{"compound": "TiNbCuAl3", "space_group": "R3m", "method": "HSE06", "computed band gap [eV]": 0.0}
{"compound": "FeC2N2SeS", "space_group": "Cm", "method": "r²SCAN+rVV10", "remark": "not the ground state", "energy of formation [eV per atom]": 0.1}
{"compound": "HgBe4STe4", "space_group": "R3m", "method": "PET-MAD-S 1.6 (machine-learned potential)", "bulk modulus [GPa]": 54}
{"compound": "Cr2SnGe3", "space_group": "Amm2", "method": "LDA", "density of states within about 0.4 eV of the Fermi level [states/eV per atom]": 0.479}
{"compound": "hexagonal diamond tin", "system": "-1% biaxial strain in the (0001) plane", "method": "HSE06", "density of states within about 0.2 eV of the Fermi level [states/eV per atom]": 0.010, "energy relative to the unstrained cell [meV/atom]": 2.329, "mean in-plane stress, positive in tension [GPa]": -1.079}
{"compound": "Cu7Al", "space_group": "P-6m2", "method": "WC", "computed band gap [eV]": 0.0}
{"compound": "In2TeS5", "space_group": "P1", "method": "r²SCAN0", "computed band gap [eV]": 3.5}
{"compound": "VGeS4", "space_group": "I41md", "method": "BEEF-vdW", "volume [Å³ per atom]": 20}
{"compound": "rocksalt magnesium telluride", "system": "at 1 GPa", "experiment": "MgTe (P63mc) at ambient pressure: volume = 33.00 Å³/atom (diffraction)", "method": "PBEsol", "volume [Å³ per atom]": 25}
{"compound": "Ag4InSn3Sb4", "space_group": "Pm", "method": "optB88-vdW", "remark": "doubtful: the k-mesh, or the interpolation on it, may be too coarse", "density of states within about 0.4 eV of the Fermi level [states/eV per atom]": 0.423}
{"compound": "In3GaSe2S2", "space_group": "R3m", "system": "at 4.5 GPa", "method": "r²SCAN+D3(BJ)", "change in volume [%]": -10.18}
{"compound": "VCo3Al2", "space_group": "P4/mmm", "system": "-2.4% uniaxial strain along [001]", "method": "PBEsol", "density of states within about 0.2 eV of the Fermi level [states/eV per atom]": 0.802, "spin polarisation near the Fermi level [%]": 67.15, "largest spin moment on one atom [μB]": 0.678, "energy relative to the unstrained cell [meV/atom]": 3.577, "uniaxial stress, positive in tension [GPa]": -3.698}
{"compound": "Zn3Al", "space_group": "R-3m", "system": "on the lattice of Au3Al", "method": "r2SCAN", "computed band gap [eV]": 0.0}
{"compound": "ScAlPAs", "space_group": "Cm", "method": "MVS", "computed band gap [eV]": 1.8}
{"compound": "zinc germanate", "space_group": "I-42m", "system": "on the lattice of Zn2SiO4", "experiment": "unstrained Zn2GeO4 (R-3): highest zone-centre phonon = 802 cm⁻¹ (micro-Raman)", "method": "PBEsol", "remark": "without LO-TO splitting", "top optical phonon [cm⁻¹]": 748}
{"compound": "Ga3AlP3Sb", "space_group": "R3m", "method": "PET-OMAD-S (machine-learned potential)", "shear modulus (Hill average) [GPa]": 39.44, "Young's modulus (Hill average) [GPa]": 99.65, "elastic constant C11 [GPa]": 130.9, "elastic constant C12 [GPa]": 45.20, "elastic constant C13 [GPa]": 35.21, "elastic constant C33 [GPa]": 138.8}
{"compound": "Ge7Si3", "space_group": "R3m", "method": "r2SCAN", "computed band gap [eV]": 0.7}
{"compound": "ZrTa2N", "space_group": "P4/nmm", "method": "PBEsol", "resistivity at 300 K [μΩ cm]": 27}
{"compound": "rocksalt tantalum monocarbide", "system": "-1.5% biaxial strain in the (110) plane", "method": "LDA (VWN)", "computed band gap [eV]": 0.0}
{"compound": "BaIn2TeSe3", "space_group": "C2", "method": "PBEsol", "computed band gap [eV]": 1.6}
{"compound": "Rb3KH4", "space_group": "Pm-3m", "method": "MS1", "hole mass (harmonic mean over directions) [m_e]": 1.067}
{"compound": "YCu4Ga2", "space_group": "I4/mmm", "system": "on the lattice of YCu4Al2", "method": "r2SCAN", "resistivity from phonons at 300 K (in the basal plane) [μΩ cm]": 18.81, "resistivity from phonons at 300 K (along c) [μΩ cm]": 18.56, "electron-phonon coupling constant λ": 0.372, "electrons' mean free path at 300 K [nm]": 8.155}
{"compound": "Zr3RhAl3Sn2", "space_group": "P-62m", "method": "PET-OMat-S (machine-learned potential)", "lowest optical phonon at the zone centre (negative if imaginary) [cm⁻¹]": 98.32}
{"compound": "Sc2VPO8", "space_group": "I-4m2", "experiment": "ScV0.5P0.5O4 (alloy, I41/amd): band gap = 3.46 eV (295 K, diffuse reflectance)", "method": "DD-RSH-CAM", "computed band gap [eV]": 5.9}